DFT results

When cubic TlI is calculated with HSE06@PBE, the calculated minimum direct energy gap is 2.630 eV. As measured, TlI (Cmcm) has a band gap of 2.87 eV (single crystal, 2 K, polarised reflectance).

We ran DFT-PBE on cubic ZnTe ((001) biaxial strain, ε = -1.5%) (remark: doubtful) and found that its one-third of the trace of the high-frequency dielectric tensor is 9.060. In experiments on unstrained ZnTe (F-43m), the electronic permittivity is 7.28.

When cubic ReK2Br6 is calculated with HSE06@PBE (remark: not the ground state), the calculated band gap E_g is 2.45 eV.

When CaCs2H2Cl2 (P4/mmm) is calculated with r2SCAN+D3(BJ), the density is 2.902 g/cm³, the average nearest-neighbour interatomic distance is 2.755 Å, the length of lattice vector a is 4.760 Å, the unit cell dimension c is 9.567 Å and the mean distance d_avg of the 8 nearest atoms from the Cs site is 3.366 Å.

We ran DFT-r2SCAN on MoW3O12 (I4mm) ([001] axis strained by +1.6%, remaining dimensions unchanged) and found that its average nearest-neighbour interatomic distance is 1.819 Å, its shortest Mo–neighbor distance in the first coordination shell is 1.717 Å and its maximum first-shell bond length around molybdenum is 1.898 Å.

When Mo2NbTi (Imm2) (biaxially strained by +2.4% in the (001) plane, cell otherwise fixed) is calculated with rev-vdW-DF2, the DOS within ~0.2 eV of E_F is 0.961 states/eV per atom, the strain energy per atom is 24.93 meV atom⁻¹ and the average in-plane stress (tensile positive) is 9.465 GPa.

We ran DFT-PBEsol on TiZrPb2O6 (P4/mmm) (remark: doubtful) and found that its average electron effective mass is 0.75 m₀.

We ran PET-OMat-S (machine-learned potential) on NaCuCdTe2 (P-4m2) and found that its lowest zone-center optical phonon frequency (negative if imaginary) is 31.34 1/cm.

When NiTaGe2Si2 (F222) is calculated with DFT-r2SCAN (remark: doubtful: it includes the strain energy of another functional's geometry), the ΔE_f is 0.12 eV/atom.

We ran PET-OMat-S (machine-learned potential) on Al2AsSb (Cm) ((100) biaxial strain, ε = +0.8%) and found that its V/N is 27.1 Å³/atom.

We ran DFT-PBEsol on MoN (P63/mmc) and found that its DOS within ~0.2 eV of E_F is 0.377 states/eV per atom.

When Hg2ClI (I4mm) is calculated with rev-vdW-DF2, the C13 is 13.55 GPa, the C33 is 84.63 GPa, the C44 is 4.25 GPa and the Poisson's ratio ν_H in the Hill approximation is 0.351.

When ZnSnO2 (P-6m2) is calculated with DFT-PBE (remark: doubtful: the cell is unstable against strain in DFT), the C11 is 85.63 GPa, the C12 is 123.6 GPa, the C13 is 69.66 GPa, the C33 is 114.5 GPa and the C44 is 26.80 GPa.

When GaSb2P2As (P3m1) is calculated with DFT (LDA), the DOS within ~0.2 eV of E_F is 0.256 states/eV per atom.

We ran DFT-r2SCAN on NbCuO3 (R3c) (remark: doubtful) and found that its hole effective mass (harmonic mean over directions) is 2.293 m₀.

When Al2GaMn2Ge (P4mm) is calculated with DFT-PBEsol, the DOS within ~0.2 eV of E_F is 0.301 states/eV per atom, the spin polarization near the Fermi level is -3.37 % and the maximum atom-resolved spin moment is 1.979 μB.

We ran DFT (LDA) on SnO2 (P6_3mc) and found that its V/N is 12.4 Å³/atom. Measurements on SnO2 (P42/mnm) find a volume of 11.91 Å³/atom (diffraction).

When cubic perovskite CdCsF3 (Pm-3m) is calculated with DFT-PBE, the V/N is 18.9 Å³/atom.

When PbAl2CaO6 (P4/mmm) is calculated with r2SCAN+rVV10, the calculated band gap E_g is 0.00 eV.

We ran PET-OMAD-S+D3(BJ) (machine-learned potential) on cinnabar-type HgTe (under uniaxial strain of -1.5% in the [1-100] direction) and found that its V/N is 27.4 Å³/atom. When unstrained HgTe (F-43m) is measured, the volume is 33.70 Å³/atom (diffraction).

When MnTiO2Br2 (Pmm2) (-1% uniaxial strain along [100]) is calculated with DFT (LDA), the net magnetic moment μ is 0.83 Bohr magnetons per atom.

When B1 BaO (under 2 GPa) is calculated with revTPSS, the V/N is 21.2 Å³/atom.

When Fe4CoPdNi2 (P4/mmm) is calculated with EAM (force field) (remark: doubtful: it relaxed to a cell whose proportions differ from the given one's by over 8%; without LO-TO splitting), the top zone-centre optical mode is 302 1/cm.

We ran PET-OMAD-S (machine-learned potential) on BiCsO3 (Pm-3m) and found that its V/N is 16.1 Å³/atom.